DFT results

crystal	space group	system	theory	average volume per atom [Å³/atom]	experimental value
Al₃In₄P₃As₄	R3m	under biaxial strain of +0.5% in the (0001) plane	PET-OMat-S (machine-learned potential)	25.7	-
CrCsP₂Se₇	C2	uniaxially strained by -0.5% along [100]	GGA-PBE	31.8	-
SnTaBa₂O₆	P4/mmm	-	GGA-PBE	15.1	-
Au₅Ba	P6/mmm	-	GGA-PBEsol	21.3	volume 21.23 Å³/atom (diffraction)